First-principles data

Compound	Symmetry	System	Method	Result	measured
ScAuGa	P6<sub>3</sub>mc	(0001) in-plane biaxial strain of +1.6%	LDA	density of states within about 0.2 eV of the Fermi level 0.704 states/eV per atom	-
LaBiFe<sub>2</sub>O<sub>6</sub>	R32	at p = 5 GPa	PBEsol	density of states within about 0.2 eV of the Fermi level 0.587 states/eV per atom; spin polarisation near the Fermi level -59.97 %; largest spin moment on one atom 2.481 μB	-
lanthanum monoselenide	Fm-3m	lattice parameters set to LaS values	PBEsol	density of states within about 0.2 eV of the Fermi level 0.504 states/eV per atom; mean Fermi velocity 7.891 10⁵ m/s; Drude plasma energy (mean over directions) 6.099 eV; resistivity times mean free path, ρλ (mean over directions) 10.96 10⁻¹⁶ Ω m²	-
NaLiW<sub>2</sub>O<sub>4</sub>	C2/m	+3% uniaxial deformation along [010]	PBEsol	density of states within about 0.2 eV of the Fermi level 0.149 states/eV per atom; uniaxial stress, positive in tension 10.07 GPa	-
Ag3Au3GaSb	R3m	-	PBE	density of states within about 0.2 eV of the Fermi level 0.279 states/eV per atom	-
AuIn<sub>4</sub>	C2/m	(100) in-plane biaxial strain of +2%	MS2	density of states within about 0.2 eV of the Fermi level 0.410 states/eV per atom	-
Cu<sub>6</sub>PtNi	P4/mmm	-	PBEsol	density of states within about 0.2 eV of the Fermi level 0.489 states/eV per atom	-
rutile vanadium dioxide	-	(100) in-plane biaxial strain of -1.6%	PBEsol	density of states within about 0.2 eV of the Fermi level 0.527 states/eV per atom; spin polarisation near the Fermi level 68.19 %; largest spin moment on one atom 0.961 μB; energy relative to the unstrained cell 4.757 meV/atom; mean in-plane stress, positive in tension -4.520 GPa	-
NbTiMoN<sub>3</sub>	Amm2	(001) in-plane biaxial strain of +1.6%	optB88-vdW	density of states within about 0.2 eV of the Fermi level 0.114 states/eV per atom; energy relative to the unstrained cell 11.71 meV/atom; mean in-plane stress, positive in tension 11.14 GPa	-
silver	-	-	r²SCAN	density of states within about 0.2 eV of the Fermi level 0.259 states/eV per atom; mean Fermi velocity 14.68 10⁵ m/s	-
CSi<sub>7</sub>	Amm2	(100) in-plane biaxial strain of -1.2%	LAK	density of states within about 0.2 eV of the Fermi level 0.038 states/eV per atom	-
SnWSeTe<sub>3</sub>	P3m1	-	LDA	density of states within about 0.2 eV of the Fermi level 0.380 states/eV per atom	-
CoNiSi<sub>2</sub>	Pmc2<sub>1</sub>	-	PBEsol	density of states within about 0.2 eV of the Fermi level 0.349 states/eV per atom	-
Pt<sub>2</sub>IrAg	C2/m	lattice parameters set to Ru<sub>2</sub>IrAg values	PW91	density of states within about 0.2 eV of the Fermi level 1.333 states/eV per atom; mean Fermi velocity 2.753 10⁵ m/s	-
bcc calcium	-	-	WC	density of states within about 0.2 eV of the Fermi level 1.553 states/eV per atom; mean Fermi velocity 3.022 10⁵ m/s	-
MgCu2-type LuAl<sub>2</sub>	-	-	PW91	density of states within about 0.2 eV of the Fermi level 0.587 states/eV per atom	-
CoPtNi<sub>2</sub>Si<sub>4</sub>	Pm	-	r²SCAN+rVV10	density of states within about 0.2 eV of the Fermi level 0.279 states/eV per atom	-
B20 PtAl	P2<sub>1</sub>3	-	LDA	density of states within about 0.2 eV of the Fermi level 0.208 states/eV per atom	-
HfCoSi<sub>2</sub>	Pmmm	-	PBE	density of states within about 0.2 eV of the Fermi level 0.580 states/eV per atom; mean Fermi velocity 4.059 10⁵ m/s	-
Li<sub>2</sub>CuSb	Fm-3m	-	WC	density of states within about 0.2 eV of the Fermi level 0.325 states/eV per atom; mean Fermi velocity 6.558 10⁵ m/s	-
Ni5CuSb2	Amm2	-	WC	density of states within about 0.2 eV of the Fermi level 0.820 states/eV per atom	-
hcp Ni	P63/mmc	-	r²SCAN	density of states within about 0.2 eV of the Fermi level 1.603 states/eV per atom; mean Fermi velocity 2.576 10⁵ m/s; spin polarisation near the Fermi level -82.40 %; largest spin moment on one atom 0.718 μB	Ni (Fm-3m): ordered moment 0.6 μB (for Ni, reduced to saturation at 0 K)
Ni<sub>4</sub>AgAuSn<sub>2</sub>	R3m	-	WC	density of states within about 0.2 eV of the Fermi level 0.580 states/eV per atom	-
SnReS<sub>2</sub>Se<sub>2</sub>	P-6m2	-	LDA	density of states within about 0.2 eV of the Fermi level 0.578 states/eV per atom	-
ZrTi<sub>3</sub>NbN<sub>5</sub>	I4mm	-	r²SCAN	density of states within about 0.2 eV of the Fermi level 0.397 states/eV per atom	-
GeSiCSn	Cm	at p = 10 GPa	LDA	density of states within about 0.2 eV of the Fermi level 0.317 states/eV per atom	-
HfNb<sub>3</sub>WC<sub>5</sub>	R3m	-	r²SCAN	density of states within about 0.2 eV of the Fermi level 0.290 states/eV per atom	-
ordered NiGe<sub>0.25</sub>Si<sub>0.75</sub>	Pm	[001], [100] shear strain component = +3.6%	PBEsol	density of states within about 0.2 eV of the Fermi level 0.277 states/eV per atom; energy relative to the unstrained cell 6.741 meV/atom; shear stress 4.928 GPa	-
NaZn<sub>2</sub>	P6/mmm	at p = 16 GPa	PBEsol	density of states within about 0.2 eV of the Fermi level 0.250 states/eV per atom	-
Nb<sub>4</sub>Zr<sub>2</sub>C<sub>3</sub>	C2/m	-	PBE	density of states within about 0.2 eV of the Fermi level 0.670 states/eV per atom	-
IrAl<sub>3</sub>	P-6m2	-	PBEsol	density of states within about 0.2 eV of the Fermi level 0.420 states/eV per atom; shear modulus (Hill average) 35.09 GPa; Young's modulus (Hill average) 96.02 GPa; energy relative to the Pmm2 structure 154.6 meV/atom; Poisson's ratio (Hill average) 0.368; longitudinal speed of sound in a polycrystal 4.747 km/s	-
PtCoB<sub>2</sub>	I-4m2	(001) in-plane biaxial strain of +1.5%	LDA	density of states within about 0.2 eV of the Fermi level 0.263 states/eV per atom	-